{"compound": "Ti2CS", "space_group": "P63/mmc", "method": "MS2", "stiffness matrix element C33 [GPa]": 382, "stiffness matrix element C44 [GPa]": 172, "stiffness matrix element C66 [GPa]": 127}
{"compound": "orthorhombic GdFeO3", "method": "GGA-PBE", "unit-cell edge length a [Å]": 5.678, "lattice constant b [Å]": 7.693, "c-axis lattice parameter [Å]": 5.351, "lab value": "a = 5.598, b = 7.671, c = 5.352 Å (295 K, powder XRD, on the paper's own axes)"}
{"compound": "D88 Zr5Si3", "method": "revPBE+D3", "unit-cell edge length a [Å]": 7.879, "c-axis lattice parameter [Å]": 5.462, "lab value": "a = 7.885, c = 5.558 Å (Mn5Si3 type)"}
{"compound": "NH4Cl", "space_group": "P-43m", "method": "vdW-DF2", "E_f [eV/atom]": -0.55, "lab value": "NH4Cl (sal ammoniac, Pm-3m): formation enthalpy -75.15 kcal/mol, or -0.5431 eV/atom"}
{"compound": "beta-MnS", "space_group": "F-43m", "method": "vdW-DF2", "E_f [eV/atom]": -0.85, "lab value": "formation enthalpy -47.6 kcal/mol (β, sphalerite, 298 K)"}
{"compound": "half-Heusler TiCoSb", "method": "B3LYP", "unit-cell edge length a [Å]": 5.892, "lab value": "a = 5.883 Å (C1b half-Heusler, X-ray powder diffraction)"}
{"compound": "diamond cubic Si", "space_group": "Fd-3m", "method": "optB86b-vdW", "B0 [GPa]": 91, "lab value": "bulk modulus 99 GPa (diamond)"}
{"compound": "NaB15", "space_group": "Imma", "method": "LAK", "unit-cell edge length a [Å]": 5.862, "lattice constant b [Å]": 10.281, "c-axis lattice parameter [Å]": 8.450, "lab value": "a = 5.847, b = 10.298, c = 8.415 Å (diffraction, on the paper's own axes)"}
{"compound": "delafossite CuCrO2", "method": "AM05", "unit-cell edge length a [Å]": 2.898, "c-axis lattice parameter [Å]": 17.284, "lab value": "a = 2.968, c = 17.002 Å (mcconnellite, powder, electric kiln fired, XRD)"}
{"compound": "Ti3O5(OH)2", "space_group": "C2/m", "method": "revPBE", "unit-cell edge length a [Å]": 16.912, "lattice constant b [Å]": 3.781, "c-axis lattice parameter [Å]": 9.649, "β [deg]": 99.65}
{"compound": "Sc5Ga3", "space_group": "P6_3/mcm", "method": "MS2", "unit-cell edge length a [Å]": 8.066, "c-axis lattice parameter [Å]": 5.897, "lab value": "a = 8.067, c = 6.036 Å (Si3Mn5 type)"}
{"compound": "β-RuP4", "system": "geometry optimized with r2SCAN", "method": "HSE06 hybrid DFT", "calculated VBM–CBM gap [eV]": 1.93, "lab value": "band gap 0.64 eV (h, triclinic, powder, 400 to 550 K, thermal gap, twice the resistivity activation energy, resistivity vs temperature)"}
{"compound": "delafossite CuFeO2", "space_group": "R-3m", "method": "r2SCAN meta-GGA", "binding energy per atom relative to free atoms [eV/atom]": 4.78}
{"compound": "Mn4Nb2O9", "space_group": "P-3c1", "method": "revPBE", "static dielectric constant ε0": 26.9, "lab value": "static permittivity 16 (at microwave frequency)"}
{"compound": "Hf3Si2", "space_group": "P4/mbm", "method": "vdW-DF-cx", "E_f [eV/atom]": -0.84}
{"compound": "ReO3-type ScF3", "method": "r2SCAN+D3", "aggregate shear modulus [GPa]": 44.1, "isotropic Young's modulus [GPa]": 115, "isotropic Poisson ratio ν": 0.307, "stiffness matrix element C11 [GPa]": 262, "stiffness matrix element C12 [GPa]": 18.6, "stiffness matrix element C13 [GPa]": 18.6}